Simulation summary

Calculations on trigonal ordered In0.625Ga0.375Se0.75S0.25 (No. 156) (+1.6% uniaxial strain along [0001]) with PBE+D3(BJ) yield an a-axis lattice constant of 3.885 Å, a length of lattice vector c of 33.21 Å, a mass density of 5.056 g/cm³, a mean distance to the closest neighbouring atom of 2.556 Å, a minimum distance from Ga to its nearest neighbors of 2.456 Å and a longest Ga bond length in the first coordination shell of 2.629 Å. With PBE, we obtain for LiI (P63mc) (-2.25% biaxial strain in the (0001) plane, other dimensions held) a me* of 0.34 m0. With WC, we obtain for tetragonal Ag2Mg2CS (No. 99) a formation energy per atom of 0.1 eV/atom. Calculations on tetragonal NaLuBiI (No. 123) with MACE-MPA-0 (machine-learned potential) yield a bulk modulus B of 35 GPa. With PBE, we obtain for CdSiN2 (P3m1) (at 3 GPa) a volume per atom of 12 A^3/atom. Calculations on bcc chromium with LDA (remark: doubtful) yield a bulk modulus B of 301 GPa. Experiment gives Cr (Im-3m) a bulk modulus of 160 GPa (298 K). Calculations on monoclinic ordered Sn0.4Si0.6 (No. 8) (+2% biaxial strain in the (001) plane, other dimensions held) with SevenNet-0 (machine-learned potential) (remark: without LO-TO splitting) yield a highest phonon wavenumber at q = 0 (without LO–TO splitting) of 423 cm-1. Calculations on rhombohedral NiAl6 (No. 166) (-3.6% biaxial strain in the (0001) plane) with PBEsol yield a density of states within about 0.2 eV of the Fermi energy of 0.381 states/eV per atom, an E_strain of 25.73 meV atom⁻¹ and an average in-plane stress (tensile positive) of -7.976 GPa. With PBE, we obtain for trigonal IrCo2 (No. 156) (-2% biaxial strain in the (0001) plane) an a-axis lattice constant of 2.591 Å, a length of lattice vector c of 12.44 Å, a mass density of 14.24 g/cm³, a mean distance to the closest neighbouring atom of 2.527 Å, a minimum distance from Co to its nearest neighbors of 2.457 Å and a longest Co bond length in the first coordination shell of 2.623 Å. Calculations on high-temperature hexagonal cesium copper trichloride with PBE yield a volume per atom of 28 A^3/atom. Experiment gives CsCuCl3 (P6122) a volume of 26.94 Å³/atom (diffraction). With PBEsol, we obtain for rhombohedral YAlO3 (yttrium orthoaluminate) (No. 167) a low-frequency dielectric constant of 57. In experiments on YAlO3 (Pnma), the static permittivity is 16 (298 K). Calculations on LiVOS (P3m1) with PET-OMat-S (machine-learned potential) (remark: doubtful: it relaxed to a cell whose proportions differ from the given one's by over 8%) yield a volume per atom of 13 A^3/atom. Calculations on Ga2TeSe (Pbcm) with PBE yield a mass density of 5.431 g/cm³, a mean distance to the closest neighbouring atom of 2.718 Å, an a-axis lattice constant of 7.994 Å, a b lattice parameter of 8.101 Å and a length of lattice vector c of 6.534 Å. Calculations on trigonal ordered Mg0.25Zn0.75O (No. 156) (-1% biaxial strain in the (0001) plane) with HSE06@PBE yield a computed lowest direct band-gap energy E_dir of 2.988 eV. When Mg0.25Zn0.75O (alloy, wurtzite, P63mc) is measured, the band gap is 3.8 eV (film, 300 K, optical absorption). Calculations on cubic AgInCr4Se8 (No. 216) (-2.25% biaxial strain in the (111) plane, other dimensions held) with PBEsol yield a net magnetic moment μ of 0.9 μB per atom. With HSE06, we obtain for a sheet of SnSSe (+1% biaxial strain in its plane) (remark: doubtful) an electron affinity of 5.2 eV.